DFT results

crystal  space group  system  theory  result  measured
LaPr$_{3}$  I4/mmm, No. 139  -  DFT (r2SCAN)  density 6.31 g/cm³; energy above competing phases 25 meV/atom; states at Fermi level 1.57 per eV per atom  -
InAsO$_{3}$(001) slab  Pnma, No. 62  -  DFT (r2SCAN)  ionization potential 6.3 eV  -
Y$_{4}$TiN$_{5}$  I4, No. 79  -  r²SCANh  energy of formation -1.9 eV per atom  -
MgAl$_{6}$O$_{10}$  Cm, No. 8  temperature: 1600  PET-MAD, by classical dynamics at 300 K  linear thermal expansion at 300 K in dynamics under a universal potential 9.1 10⁻⁶/K  -
MgZnS2  P-4m2  -  r²SCAN+rVV10  density 3.06 g/cm³; energy above competing phases 46 meV/atom; cohesive energy 3.70 eV/atom  -
Cu$_{2}$ZnSiS$_{4}$  Pmn2$_{1}$, No. 31  -  hybrid DFT (HSE06)  complexity factor of the holes in HSE06 1.3; hole mass in HSE06, in the lightest direction 0.52 mₑ; hole mass in HSE06, in the heaviest direction 2.55 mₑ; least vertical distance from the holes' band to the next, near its edge, in HSE06 0.12 eV; assured complexity factor of the holes in HSE06 1.3; assured density-of-states mass of the holes in HSE06 1.26 mₑ  -
GdMg$_{2}$Co(001) slab  Cmcm, No. 63  -  DFT (r2SCAN)  surface energy 0.9 J/m²  -
Cu$_{3}$AsS$_{4}$  P-43m, No. 215  -  DFT (r2SCAN)  energy of formation 0.0 eV per atom  Cu3AsS4 (Pmn21): formation enthalpy = -172.2 kJ/mol (powder, 298 K, EMF)